{"formula": "LaPd2PtAuAg", "sg": "#8", "xc": "r²SCAN", "calculated band gap [eV]": 0.00}
{"formula": "Ba2Sb2O7", "sg": "Imma", "xc": "HSE", "calculated band gap [eV]": 2.86}
{"formula": "LuZnNO", "sg": "P4/mmm", "xc": "LDA", "calculated band gap [eV]": 0.00}
{"formula": "ScBiSbInO6", "sg": "#146", "case": "at 2 gigapascals", "xc": "HSE", "calculated band gap [eV]": 4.27}
{"formula": "akimotoite (MgSiO3)", "xc": "N12-SX", "calculated band gap [eV]": 8.71, "experimental value": "MgSiO3 (enstatite, Pbca): band gap 8.8 eV (300 K, normal-incidence specular reflectance)"}
{"formula": "Fr3LuF6", "sg": "#87", "xc": "HSE", "calculated band gap [eV]": 7.26}
{"formula": "Cs3RbCu2P2", "sg": "#6", "case": "ε_biax = -1.2% in the (100) plane", "xc": "GGA-PBEsol", "calculated band gap [eV]": 0.72}
{"formula": "TeSe3O12", "sg": "P2", "case": "+1.5% shear strain between [001] and [010]", "xc": "HSE", "calculated band gap [eV]": 2.81}
{"formula": "MoAlGe", "sg": "#153", "case": "using the MoSiGe cell parameters", "xc": "optB88-vdW", "calculated band gap [eV]": 0.00}
{"formula": "NaLi2AgI4", "sg": "I-42m", "case": "-4.5% uniaxial strain along [110]", "xc": "optB88-vdW", "calculated band gap [eV]": 2.89}
{"formula": "wurtzite GaN", "sg": "P63mc", "case": "+3% biaxial strain in the (10-10) plane", "xc": "GAM", "calculated band gap [eV]": 1.23, "experimental value": "unstrained GaN (wurtzite, P63mc): band gap 3.5 eV"}
{"formula": "Ba3S2Se", "sg": "P-3m1", "xc": "HSE", "calculated band gap [eV]": 2.97}
{"formula": "Cd3Zn4Te7", "sg": "#160", "xc": "HSE", "calculated band gap [eV]": 1.68}
{"formula": "YAlOSe2", "sg": "P4/nmm", "xc": "AM05", "calculated band gap [eV]": 1.23}
{"formula": "BaAu2SiTe3Se", "sg": "#1", "case": "-0.8% uniaxial strain parallel to [100]", "xc": "LDA", "calculated band gap [eV]": 0.76}
{"formula": "AgYTe2", "sg": "#160", "xc": "HSE03", "calculated band gap [eV]": 1.17}
{"formula": "InGeSb", "sg": "#156", "xc": "GGA-PBEsol", "calculated band gap [eV]": 0.00}
{"formula": "Ni2PbO4", "sg": "#227", "xc": "PBEsol+U", "calculated band gap [eV]": 0.00}
{"formula": "Sc2PdAl6", "sg": "#164", "xc": "HSE", "calculated band gap [eV]": 0.00}
{"formula": "Mg4NiCu", "sg": "#97", "xc": "GGA-PBEsol", "calculated band gap [eV]": 0.00}
{"formula": "HfCuGe", "sg": "#187", "case": "using the HfCuSn cell parameters", "xc": "optB88-vdW", "calculated band gap [eV]": 0.00}
{"formula": "CsRbMg2Sb2", "sg": "#99", "xc": "vdW-DF-cx", "calculated band gap [eV]": 1.07}
{"formula": "Nb3Ir5", "sg": "#38", "xc": "r²SCAN", "calculated band gap [eV]": 0.00}
{"formula": "B3PAsSb", "sg": "P3m1", "case": "+1.6% uniaxial strain along [0001]", "xc": "sX-LDA", "calculated band gap [eV]": 0.67}